First-principles data

VCo2Pb [Fm-3m, no. 225] by r2SCAN meta-GGA => volume 14.0 Å³/atom
NiCuAl2 [Imm2, no. 44] by DFT (PBEsol) => volume 12.7 Å³/atom
Nb2InC MAX phase [P63/mmc] by PET-OMat-S (machine-learned potential) => volume 16.1 Å³/atom
NbSn2Se2S4 [C2/m], +1.5% biaxial strain in the (001) plane by r2SCAN+D3(BJ) => volume 24.0 Å³/atom
WS2 [P-6m2, no. 187] by r2SCAN+D3(BJ) => volume 18.5 Å³/atom; vs lab value: WS2 (R3m): volume = 17.74 Å³/atom (diffraction)
C3H6Cl6Si3 [P-1, no. 2] by PET-OMat-S+D3(BJ) (machine-learned potential) => volume 16.8 Å³/atom; vs lab value: volume = 17.37 Å³/atom (293 K, diffraction)
RbMg4Sb3 [P4/mmm, no. 123] by PBE0 => volume 31.3 Å³/atom
Pb3ZrTi2O9 [P4/mmm, no. 123], at 1.5 GPa by SevenNet-l3i5 (machine-learned potential) => volume 13.3 Å³/atom